Ge2SeS in Pmn21 by HSE06 => computed band gap Eg 1.51 eV [measured: Ge2SeS (alloy, Pnma): band gap = 1.38 eV (polarised absorption and photoreflectance)]
Cs2Hg3Ge2 in I213, No. 199 by HSE06+D3 => computed band gap Eg 0.59 eV
LiZn2AlS4 in I-4, No. 82 by r²SCAN => computed band gap Eg 3.50 eV
RbAuI2 in P2/m, No. 10 by HSE06 => computed band gap Eg 3.51 eV
Ra3BaO4 in P63/mmc, No. 194 by HSE06 => computed band gap Eg 3.35 eV
Li3LuY2As4 in R-3m, No. 166 by r²SCAN => computed band gap Eg 0.00 eV
SiOI2 in Cmc21, No. 36 by G0W0 with spin-orbit coupling => computed band gap Eg 5.85 eV
RuIrP in F-43m, No. 216 by r²SCAN => computed band gap Eg 0.00 eV